{"compound": "monoclinic ordered BiSbSe1.5Te1.5", "space_group": "Cm", "system": "free-standing 2D crystal, number of layers: 2", "method": "PBE+D3(BJ)", "remark": "doubtful", "CBM depth below vacuum [eV]": 4.9}
{"compound": "orthorhombic Na3Ag2Cl5", "space_group": "Immm", "system": "(010) surface plane, 5.5 Å thin film", "method": "PBEsol", "CBM depth below vacuum [eV]": 3.1}
{"compound": "monoclinic LaYSc2O6", "space_group": "Cm", "system": "(010) surface plane, 5.2 Å thin film", "method": "HSE06", "CBM depth below vacuum [eV]": 1.3}
{"compound": "orthorhombic KC", "space_group": "Immm", "system": "(100) surface plane, 4.7 Å thin film", "method": "HSE03", "CBM depth below vacuum [eV]": 0.9}
{"compound": "monoclinic ordered Sc0.75Al0.25N", "space_group": "C2/m", "system": "(010) surface plane, 7.7 Å thin film", "method": "HSE03", "CBM depth below vacuum [eV]": 2.4}
{"compound": "α-cesium chloride", "system": "(110) surface plane, 14.4 Å thin film", "method": "LDA", "CBM depth below vacuum [eV]": 1.2}
{"compound": "monoclinic ordered Mg0.2Zn0.8O", "space_group": "C2/m", "system": "(100) surface plane, 17.4 Å thin film", "method": "LDA", "CBM depth below vacuum [eV]": 5.0, "measured": "Mg0.2Zn0.8O (P63mc): electron affinity 3.7 eV (film, UPS and UV-vis Tauc gap)"}
{"compound": "rhombohedral PbSnSTe", "space_group": "R3m", "system": "(11-20) surface plane, 6.5 Å thin film", "method": "HSE06", "CBM depth below vacuum [eV]": 3.9}
{"compound": "α-aluminum fluoride", "space_group": "R-3c", "system": "(10-10) surface plane, 5.7 Å thin film", "method": "PBE", "CBM depth below vacuum [eV]": 4.0}
{"compound": "LaScTe3", "space_group": "P3m1", "system": "sheet, 2 layers", "method": "HSE06", "remark": "doubtful", "CBM depth below vacuum [eV]": 3.8}
{"compound": "AgBiS2", "space_group": "R-3m", "system": "(11-20) surface, 8.0 Å film", "method": "PBEsol", "CBM depth below vacuum [eV]": 3.9}
{"compound": "HfZrO4", "space_group": "P21/m", "system": "(010) surface, 7.1 Å film", "method": "PBEsol", "CBM depth below vacuum [eV]": 2.3}
{"compound": "ZrTiP2Cl2", "system": "Bi substituting for Ti in a sheet, 1 in 6", "method": "HSEsol", "remark": "doubtful", "CBM depth below vacuum [eV]": 5.4}
{"compound": "trigonal ordered GaSe0.5S0.5", "space_group": "P3m1", "system": "free-standing 2D crystal, number of layers: 3", "method": "PBE+D3(BJ)", "remark": "doubtful", "CBM depth below vacuum [eV]": 3.7}
{"compound": "Ta2O5", "space_group": "Cmmm", "system": "(100) surface, 7.7 Å film", "method": "PBE", "CBM depth below vacuum [eV]": 3.8, "measured": "Ta2O5 (phase not stated): electron affinity 3.3 eV"}
{"compound": "rhombohedral ordered AlAs0.5Sb0.5", "space_group": "R3m", "system": "(11-20) surface plane, 12.6 Å thin film", "method": "optB88-vdW", "CBM depth below vacuum [eV]": 4.4}
{"compound": "cubic TiRuTe", "space_group": "F-43m", "system": "(110) surface plane, 6.4 Å thin film", "method": "WC", "CBM depth below vacuum [eV]": 3.9}
{"compound": "tetragonal ordered SrSe0.5S0.5", "space_group": "P4/mmm", "system": "(110) surface plane, 9.3 Å thin film", "method": "HSE06@PBE", "CBM depth below vacuum [eV]": 1.7}
{"compound": "trigonal AlBN2", "space_group": "P3m1", "system": "(11-20) surface plane, 7.1 Å thin film", "method": "HSE06", "CBM depth below vacuum [eV]": 2.1}
{"compound": "Ge3STe2", "space_group": "Cm", "system": "(010) surface, 6.1 Å film", "method": "PBEsol", "CBM depth below vacuum [eV]": 4.3}
{"compound": "zinc-blende cadmium oxide", "system": "(110) surface plane, 9.0 Å thin film", "method": "PBEsol", "CBM depth below vacuum [eV]": 5.2}
{"compound": "rhombohedral Sn3S2Se4", "space_group": "R3", "system": "free-standing 2D crystal, 1 layer thick", "method": "PBE+D3(BJ)", "remark": "doubtful", "CBM depth below vacuum [eV]": 5.3}
{"compound": "Sb2Se2Te", "system": "free-standing 2D crystal", "method": "PBE", "CBM depth below vacuum [eV]": 4.8}
{"compound": "zinc-blende InSb", "space_group": "F-43m", "system": "(110) surface, 4.7 Å film", "method": "PBE", "CBM depth below vacuum [eV]": 3.8, "measured": "electron affinity 4.59 eV (single crystal, (110) face, photoelectric threshold minus gap)"}
{"compound": "monoclinic TiSiO4 (titanium orthosilicate)", "space_group": "P2/c", "system": "(001) surface plane, 8.9 Å thin film", "method": "PBEsol", "CBM depth below vacuum [eV]": 4.3}
{"compound": "β-tin nitride", "system": "(0001) surface plane, 8.6 Å thin film", "method": "PBE", "CBM depth below vacuum [eV]": 5.8}
{"compound": "rhombohedral InGaO3", "space_group": "R-3", "system": "(0001) surface plane, 9.4 Å thin film", "method": "PBEsol", "CBM depth below vacuum [eV]": 4.6}
{"compound": "Ga2Ge2O7", "space_group": "C2/c", "system": "(001) surface, 4.6 Å film", "method": "SCAN", "CBM depth below vacuum [eV]": 4.1}
{"compound": "TiSeS", "system": "free-standing 2D crystal", "method": "PBE", "CBM depth below vacuum [eV]": 5.7}
{"compound": "monoclinic ordered WSe1.5S0.5", "space_group": "Cm", "system": "free-standing 2D crystal, 1 layer thick", "method": "optB88-vdW", "remark": "doubtful", "CBM depth below vacuum [eV]": 3.6}
{"compound": "hexagonal indium nitride", "system": "(10-10) surface plane, 9.2 Å thin film", "method": "PBEsol", "CBM depth below vacuum [eV]": 4.8, "measured": "InN (P63mc): electron affinity 5.8 eV (approximate)"}
{"compound": "zinc-blende silicon carbide", "system": "(110) surface plane, 15.4 Å film with H-terminated surfaces", "method": "PBE", "CBM depth below vacuum [eV]": 3.4}